Computed values

ordered TaSi1.5Ge0.5C2 (R3m, #160), at a pressure of 6 GPa | PET-OMat-S (machine-learned potential) | cell volume per atom 13 Å^3/atom
SrPd2Sn2 (P-1, #2) | PET-OMAD-S (machine-learned potential) | cell volume per atom 23 Å^3/atom
RuZn3 (Pmmm) | DFT (LDA) | cell volume per atom 13 Å^3/atom [experimental value: RuZn3 (I4/mmm): volume 13.80 Å³/atom (293 K, diffraction)]
ordered Mg0.25Cd0.5Hg0.25Se (I-42m, #121), biaxially strained by -1.2% in the (001) plane | PET-MAD-S 1.6 (machine-learned potential) | cell volume per atom 28 Å^3/atom
ZnCN2 (R-3m), -0.8% biaxial strain in the (11-20) plane | DFT (r2SCAN) | cell volume per atom 11 Å^3/atom [experimental value: unstrained ZnCN2 (I-42d): volume 13.16 Å³/atom (293 K, diffraction)]
ScInSe2 (P63/mmc), -1% biaxial strain in the (0001) plane | r2SCAN-L | cell volume per atom 25 Å^3/atom
ordered In0.25Al0.75As0.75Sb0.25 (P3m1, #156) | DFT (PBEsol) | cell volume per atom 26 Å^3/atom
Mg3Sc4Ti (P4/mmm, #123) | PET-OMat-S (machine-learned potential) | cell volume per atom 23 Å^3/atom
CsCuSe (Cmcm) | hybrid DFT (HSE06) | cell volume per atom 38 Å^3/atom
CoSn2 (Fm-3m, #225) | r2SCAN+rVV10+SOC | cell volume per atom 19 Å^3/atom [experimental value: CoSn2 (I4/mcm): volume 18.42 Å³/atom (diffraction)]
Sc2NbSiO7 (Cm, #8) | hybrid DFT (HSE06) | cell volume per atom 13 Å^3/atom
ordered Sc0.5Al0.5N (P-4m2, #115) | DFT (r2SCAN) | cell volume per atom 12 Å^3/atom
NiAgTe (P4/nmm, #129) | DFT (PBEsol) | cell volume per atom 18 Å^3/atom
In3Al2GaN6 (C2/m, #12) | hybrid DFT (HSE06) | cell volume per atom 11 Å^3/atom
ordered SrZn2Al0.5Ga0.5Ge (Amm2, #38) | hybrid DFT (HSE06) | cell volume per atom 21 Å^3/atom
PbSi7 (Cmm2, #35) | SCAN+rVV10 | cell volume per atom 23 Å^3/atom